First-principles data

MoSi2-type Ti2Pd in I4/mmm, -0.75% biaxial strain in the (110) plane by PBEsol → mean atomic volume 15.4 Å^3/atom [experimental value: unstrained Ti2Pd (I4/mmm): volume 16.00 Å³/atom (diffraction)]
TiNbSb in I4/mmm by PET-MAD-S 1.6 (machine-learned potential) → second-order elastic constant C11 120.3 GPa, second-order elastic constant C12 131.1 GPa, second-order elastic constant C13 73.75 GPa, second-order elastic constant C33 243.3 GPa, second-order elastic constant C44 44.55 GPa
trigonal PbZnSnS₃ in P3m1, #156 by PET-OMat-S (machine-learned potential) (remark: doubtful: it relaxed to a cell whose proportions differ from the given one's by over 8%) → second-order elastic constant C11 7.84 GPa, second-order elastic constant C12 93.62 GPa, second-order elastic constant C13 9.67 GPa, second-order elastic constant C33 16.19 GPa, second-order elastic constant C44 -46.21 GPa
alpha-Ta₂C in P3̄m1, #164, +3.6% shear strain between [11-20] and [1-100] by HSE06 → lowest zone-center optical phonon frequency (negative if imaginary) 121.4 cm-1
beta-V2O5 in P21/m, -2.4% biaxial strain in the (001) plane by PET-OMAD-S+D3(BJ) (machine-learned potential) → ΔE vs. the undeformed cell 10.77 meV atom⁻¹, average of the two in-plane principal stresses (tension taken as positive) -6.594 GPa
tetragonal NbRu₂Pt in P4/mmm, #123 by r2SCAN → phonon-induced electrical resistivity parallel to the basal plane at room temperature 10.97 micro-ohm cm, ρ_c (phonon-limited, 300 K) 12.96 micro-ohm cm, electron-phonon coupling constant λ 0.407, electron mean free path λ (300 K) 9.604 nm
monoclinic CaRuCdH₆ in Cm, #8 by rev-vdW-DF2 → ΔH_f -0.31 eV per atom
rhombohedral Mg₃AlGaSe₆ in R3m, #160, +3% uniaxial strain along [1-100] by HSE06+D3(BJ) → computed energy gap 0.57 eV
Nb2HfC3 in Immm by PBEsol (remark: without LO-TO splitting) → highest Γ-point phonon frequency 639 cm-1
CdHf3N4 in Pm-3m by PET-OMAD-S (machine-learned potential) → ΔH_f -1.33 eV per atom
MgMn3STe3 in Amm2 by r2SCAN (remark: not the ground state) → mean atomic volume 29.8 Å^3/atom
monoclinic Na₂ScSbSe₄ in P2/m, #10 by PBEsol → bulk modulus 42 GPa
GeSi7 in P-4m2, -3% uniaxial strain along [001] by r2SCAN → unit-cell parameter a 3.898 angstrom, length of lattice vector c 10.59 angstrom, ρ_calc 2.777 g/cm3, avg. NN distance r_NN 2.352 angstrom, minimum first-shell distance around Ge 2.378 angstrom, largest Ge–ligand distance in the first coordination shell 2.378 angstrom
tetragonal La₃LuLi₄O₄ in I4mm, #107 by r2SCAN → density of electronic states g(E) within roughly 0.4 eV on either side of the Fermi level 0.452 states/eV per atom
trigonal Ga₂AlP₂As in P3̄m1, #164 by PBEsol → mean atomic volume 17.1 Å^3/atom
orthorhombic Li₂SnO₃ in Cmmm, #65, +2.4% uniaxial strain along [100] by PET-OMat-S (machine-learned potential) → ΔE vs. the undeformed cell 3.743 meV atom⁻¹, σ (uniaxial, tension positive) 4.503 GPa